Calculations on Li2AgSn (space group Fm-3m) with PET-OMat-S (machine-learned potential) yield a formation energy per atom of -0.32 eV/atom.
With PBEsol, we obtain for the (100) surface of Pb6S5Se (space group C2/m) (6.3 Å film) a WF of 4.21 eV.
Calculations on IrSi2(111) (space group Fm-3m) (16.4 Å thick film) with vdW-DF-C09 (remark: doubtful: it includes the strain energy of another functional's geometry) yield an E_surf of 1.48 J m⁻².
With PBEsol, we obtain for ZrTiSi4(010) (space group Amm2) (3.6 Å thick film) a density of states within about 0.2 eV of the Fermi energy of 1.064 states/eV per atom.
Calculations on a sheet of LaOBiS2 (space group P4/nmm) (1 layer) with HSE06@PBE yield a computed band gap of 1.28 eV. Experimentally, bulk LaOBiS2 (layered BiS2-type, P4/nmm) has a band gap of 1.1 eV (ceramic, 300 K, ultraviolet photoemission).
With PBE, we obtain for Sc2AlN3(100) (space group C2/m) (4.6 Å thick film) (remark: doubtful: it includes the strain energy of another functional's geometry) an E_surf of 3.00 J m⁻².
With MACE-MPA-0 (machine-learned potential), we obtain for the V_Nb⁰ defect in TaNbO5 (space group Pmm2) (28-site supercell, all Δμ = 0 relative to the elemental phases) a formation enthalpy of 12.01 eV.
Calculations on a two-dimensional structure of HfZrSe4 (space group C2/m) (2 monolayers) with HSE06@PBE yield a computed band gap of 1.29 eV.
With r²SCAN, we obtain for a two-dimensional structure of GeSSe (space group P2/m) (5 monolayers) (remark: doubtful: the gap is so narrow that the bands may be crossed or inverted) a computed direct band gap of 0.314 eV.
Calculations on a (11-20) film of HgCdSe2 (about 9 Å thick) with HSE03 yield a computed band gap of 1.65 eV.
Calculations on Pb3Cd3SeS2Te3 (space group Cm) with RPBE yield a harmonic mean of the directional hole effective masses of 0.481 m0 and a mixing enthalpy with respect to R3m PbCdSeTe and R3m PbCdSTe of 0.805 meV atom⁻¹.
With PBE, we obtain for the (100) surface of In2SeS (space group Pmn21) (8.2 Å film) an electron affinity of 4.39 eV.
Calculations on Ga2AlAsSb2 (space group P3m1) with SevenNet-l3i5 (machine-learned potential) (remark: without LO-TO splitting) yield a highest phonon wavenumber at q = 0 (without LO–TO splitting) of 316 1/cm.
With r²SCAN, we obtain for the (010) surface of MgCdZn2O4 (space group Amm2) (8.0 Å film) an electron affinity of 5.04 eV.
Calculations on the V_Se⁰ defect (site 3 of 3) in In3GaTeSe3 (space group P3m1) (32-site supercell, all Δμ = 0 relative to the elemental phases) with SevenNet-l3i5+D3(BJ) (machine-learned potential) yield a formation enthalpy of 2.06 eV.
Calculations on the H_i⁰ defect in NaPt3B (space group P6/mmm) (periodic cell with 30 atoms) with PBEsol yield a density of states within about 0.4 eV of the Fermi energy of 0.277 states/eV per atom.